DFT results

Crystal & Symmetry & Case & Functional & Result & experiment \\
\hline
Rb3La3Ta4NbReO21 & P1 & - & r2SCANh & volume 15.2 Å³ per atom & - \\
trigonal Y$_3$IrTe$_2$ & P$\bar{3}$m1, no. 164 & (01$\bar{1}$2) surface plane & learned potential, on a structure that it relaxed and DFT didn't & adsorption energy of O by a learned potential, on a structure that it relaxed and DFT didn't -1.37 eV; adsorption energy of OH by a learned potential, on a structure that it relaxed and DFT didn't -1.66 eV; adsorption energy of O less that of OH by a learned potential, on a structure that it relaxed and DFT didn't 0.29 eV & - \\
orthorhombic Si$_5$O$_4$N$_4$ & Pmn2$_1$, no. 31 & - & r2SCAN meta-GGA & bulk modulus 152 GPa & - \\
hexagonal molybdenum(VI) oxide & P6$_3$/m, no. 176 & - & r2SCAN+U & volume 15.4 Å³ per atom & MoO3 (Pnma): volume 12.69 Å³/atom (diffraction) \\
tetragonal LaNi$_9$Ge$_4$ & I4/mcm, no. 140 & - & r2SCAN meta-GGA & shear modulus 52 GPa; Young's modulus 141 GPa & - \\
Cs4Na2Li2Cu2Ga2Se5S3 & C2 & (10-1) surface & r2SCAN meta-GGA & surface energy 0.39 J/m² & - \\
triclinic Ca$_{12}$Hf$_5$GeO$_{24}$ & P$\bar{1}$, no. 2 & (010) surface plane & r2SCAN meta-GGA & surface energy 1.13 J/m² & - \\
hexagonal CrGe$_2$ & P6$_2$22, no. 180 & - & r2SCAN meta-GGA & net magnetic moment 0.00 μB per atom & - \\